First-principles data

formula & space group & system & method & result & experiment \\
\hline
rhombohedral silver chromium disulfide (AgCrS$_2$) & R3m & - & PBEsol & directionally averaged hole effective mass (harmonic mean) 0.750 m_e; highest spin moment of any atom 2.831 Bohr magnetons & ordered moment = 2.66 μB (for Cr, at 1.5 K, by neutron diffraction, on a powder) \\
triclinic Ga$_2$NaKO$_4$ & P$\bar{1}$ & - & PBEsol & E$_f$ -1.8 eV atom⁻¹ & - \\
monoclinic CuAu$_2$Co & C2/m & strained +6.75% in shear between [100] and [010] & PBEsol & density of states N(E) averaged over approximately E$_F$ ± 0.2 eV 1.016 states/eV per atom; Fermi velocity averaged over the Fermi surface 2.620 10⁵ m/s; degree of spin polarisation around E$_F$ -72.49 %; highest spin moment of any atom 1.724 Bohr magnetons; energy relative to the unstrained structure 9.490 meV per atom; shear component of the stress tensor 3.104 GPa & - \\
monoclinic GeZn$_2$O$_3$ & C2 & - & PBE & theoretical density 5.433 g/cc; mean nearest-neighbour (NN) spacing 1.936 Å; unit-cell parameter a 10.55 Å; b lattice parameter 4.535 Å; c-axis lattice parameter 6.455 Å; interaxial angle β in the conventional cell 95.46 deg & - \\